Formula & Symmetry & Case & Theory & Remark & Result & experiment \\
\hline
InAlN2 & R-3m & - & DFT-PBEsol & - & wavenumber of the lowest-lying optical phonon at the Brillouin zone centre (negative if imaginary) 184.9 cm^-1; average κ$_L$ at 300 K 12.56 W/m·K; phonon thermal conductivity κ$_{ph}$ in the plane normal to c at 300 K 12.40 W/m·K; lattice thermal conductivity parallel to c (300 K) 12.88 W/m·K; κ$_l$,avg (300 K, no isotope scattering) 12.57 W/m·K & - \\
HfV$_3$P$_2$ & I4mm & - & HISS & - & computed energy gap 0.00 eV & - \\
GaAl$_2$BN$_4$ & I$\bar{4}$2m & - & r²SCANh & - & computed E$_g$^dir 4.362 eV & - \\
Cu4SnSb & P4/mmm & - & MS-PBEl & doubtful: it includes the strain energy of another functional's geometry & E$_{form}$ 0.09 eV per atom & - \\
NbCr2Si & Ama2 & on the lattice of Ta2NbSi & HISS & - & computed energy gap 0.00 eV & - \\
Nb$_4$Mo$_3$Pt & Pmmm & - & DFT-HSE06 & - & DOS within ~0.4 eV of E$_F$ 0.516 states/eV per atom & - \\
LuCuSe$_2$ & R$\bar{3}$m & - & DFT-r2SCAN & - & E$_{form}$ -1.25 eV per atom & - \\
ordered CaS$_{0.8}$Se$_{0.2}$ & I4/mmm & - & DFT-r2SCAN & without LO-TO splitting & highest optical phonon frequency at Γ 310 cm^-1 & - \\
In2Al5As4Bi3 & R3m & +0.8% uniaxial strain along [1-100] & MACE-MPA-0 (machine-learned potential) & without LO-TO splitting & highest optical phonon frequency at Γ 339 cm^-1 & - \\
CsAuCaTe$_2$ & Cmme & - & r²SCAN+rVV10 & - & conduction-band effective mass 0.55 m_e & - \\
MgHfIrZn & F$\bar{4}$3m & - & r²SCAN-L & - & atomic volume 16.6 Å^3/atom & - \\
NaCd$_2$InSe$_3$S & Cm & - & DFT-r2SCAN & without LO-TO splitting & highest optical phonon frequency at Γ 300 cm^-1 & - \\
ordered GaAs$_{0.8}$Sb$_{0.2}$ & I$\bar{4}$m2 & - & DFT-PBEsol & - & K$_0$ 65 GPa & - \\
beta-lead(II) oxide & Pbcm & -0.5% biaxial strain in the (100) plane & HSE12 & - & computed E$_g$^dir 3.559 eV & unstrained PbO (P4/nmm): smallest direct gap = 2.84 eV (300 K, optical absorption) \\
AgSnF$_6$ & P$\bar{1}$ & +1.5% biaxial strain in the (001) plane & PBEsol+D3(BJ) & - & computed energy gap 0.00 eV & - \\
Pb$_2$MgSnTe$_4$ & P2/m & - & PET-OMAD-S (machine-learned potential) & - & wavenumber of the lowest-lying optical phonon at the Brillouin zone centre (negative if imaginary) 29.29 cm^-1 & - \\
GeSi$_2$ & P$\bar{3}$m1 & +1.5% biaxial strain in the (0001) plane & HSE12 & - & computed energy gap 1.23 eV & - \\
InAlPSb & R3m & -3.6% biaxial strain in the (0001) plane & DFT-PBEsol & - & wavenumber of the lowest-lying optical phonon at the Brillouin zone centre (negative if imaginary) 42.56 cm^-1 & - \\
Mg$_2$Zn$_3$Al & R$\bar{3}$m & -0.8% biaxial strain in the (0001) plane & DFT-PBEsol & - & atomic volume 16.5 Å^3/atom & - \\
IrGaO$_4$ & Cmmm & - & DFT-r2SCAN & - & DOS within ~0.4 eV of E$_F$ 0.510 states/eV per atom & - \\
InGa$_4$PAs$_4$ & R3m & - & GFN1-xTB (tight binding) & - & K$_0$ 61 GPa & - \\
ordered Mg$_{0.75}$Zn$_{0.25}$O & Pmmm & - & LAK & - & computed energy gap 4.03 eV & - \\
NbAu$_2$ & P6/mmm & at 8 GPa & LAK & - & atomic volume 17.3 Å^3/atom & NbAu2 (P6/mmm) at ambient pressure: volume = 16.69 Å³/atom (diffraction) \\
HfV$_2$N & P4/nmm & on the lattice of HfTa2N & DFT-r2SCAN & doubtful & average distance from the V site to its first coordination shell 2.721 angstrom & - \\